Simulation summary

| Compound | Space group | Functional | Result | experiment |
|---|---|---|---|---|
| AgCoF$_{3}$ | Imma | DFT-r2SCAN | spin polarisation of the current along its most favourable direction 0.0 %; largest altermagnetic band splitting 0.00 eV; mean altermagnetic band splitting 0.000 eV; energy gain of the most stable altermagnetic configuration over the lowest non-altermagnetic one -24.1 meV per magnetic atom | - |
| MgFe$_{4}$TiO$_{8}$ | C2/m | r2SCAN+U | ρ 4.67 g/cc; ΔE vs. competing phases 16 meV per atom | - |
| TiMnCoSi | P4$_{2}$/mmc | DFT-r2SCAN | maximum local magnetic moment 0.66 μB; J$_{s}$ 0.00 T; modulus of the electron spin polarization P(E$_{F}$) 100 % | - |
| Li$_{4}$BO$_{2}$I$_{3}$ | P1 | DFT-PBE | ρ 2.81 g/cc; ΔE vs. competing phases 55 meV per atom; E$_{coh}$ per atom 3.93 eV/atom | - |
| NiZr$_{2}$S$_{4}$ | Cm | DD-r2SCANH with spin-orbit coupling | minimum direct energy gap less the fundamental gap with the dielectric-dependent hybrid DD-r²SCANH 0.00 eV | - |
| cubic CaAuBi | - | DFT-r2SCAN | ρ 8.99 g/cc; ΔE vs. competing phases -118 meV per atom; E$_{coh}$ per atom 3.41 eV/atom; Fermi-level density of states 0.094 per eV per atom | - |
| CaCo$_{5}$ | P6/mmm | DFT-PBE | maximum local magnetic moment 1.74 μB; J$_{s}$ 1.10 T; modulus of the electron spin polarization P(E$_{F}$) 82 %; energy of the lowest non-ferromagnetic order relative to the ferromagnetic state 87 meV per magnetic atom | - |
| Eu$_{2}$Zn$_{2}$As$_{3}$ | C2/m | DFT-PBE | ρ 6.80 g/cc; ΔE vs. competing phases 5 meV per atom; E$_{coh}$ per atom 2.98 eV/atom; Fermi-level density of states 0.29 per eV per atom | - |
| Mg$_{4}$PdO$_{5}$ | R$\bar{3}$m | DFT-PBE | maximum local magnetic moment 1.19 μB; J$_{s}$ 0.23 T; energy of the lowest non-ferromagnetic order relative to the ferromagnetic state 0.0 meV per magnetic atom | - |
| rocksalt RbCl | Fm$\bar{3}$m | r2SCAN+rVV10 | cell volume per atom 35.1 A^3/atom | volume = 35.60 Å³/atom (diffraction) |
| NaCu$_{2}$S$_{2}$ | P$\bar{3}$m1 | DFT-r2SCAN | ρ 4.19 g/cc; ΔE vs. competing phases -12 meV per atom; E$_{coh}$ per atom 3.60 eV/atom; Fermi-level density of states 0.64 per eV per atom | - |
| Ge$_{2}$SbAsTe$_{5}$ | P3m1 | DFT-HSE06 | calculated lowest direct bandgap 0.55 eV | - |